compound	space group	theory	result	experimental value
pure-silica chabazite (SiO₂)	-	HSE	calculated Eg (direct) 7.55 eV	SiO2 (P42/mnm): optical gap 8.75 eV (single crystal, 290 K, optical absorption threshold)
Sc₄CsB₆O₂	R3̄m	r²SCAN+rVV10	bulk modulus 154 GPa	-
Sr₂MnTiO₆ (strontium manganese titanium oxide)	P4/mmm	r²SCAN	volume per atom 11.4 Å³ per atom	-
BiScS₂ (bismuth scandium sulfide)	C2/c	HSE06 with spin-orbit coupling	calculated E_gap 0.00 eV	-
InPtSi₄P₃	P1	GGA-PBEsol	formation enthalpy -0.23 eV/atom	-
wurtzite-derived Zn₂PN₃	-	r²SCAN	calculated density 5.39 g/cm3; energy relative to the most stable decomposition products -202 meV per atom; cohesive energy of the solid 3.98 eV/atom	-
SrBa₃KSiS₄	I4̄	r²SCAN	volume per atom 33.0 Å³ per atom	-
Ca₂Ni₁₄B (calcium nickel boride)	P4₂/mnm	r²SCAN	G 78 GPa; elastic modulus 200 GPa	-
LuOI	P4/nmm	r²SCAN	formation enthalpy -2.91 eV/atom	-
Zr5Ge4	R3	r²SCAN	G 62 GPa; elastic modulus 158 GPa	-
HfSc₈B₁₂N₂F	P3̄m1	GGA-PBEsol	bulk modulus 186 GPa	-
V₆RhCrMg₄O₁₆	R3̄m	r²SCAN	calculated density 4.55 g/cm3; energy relative to the most stable decomposition products 71 meV per atom; cohesive energy of the solid 5.78 eV/atom	-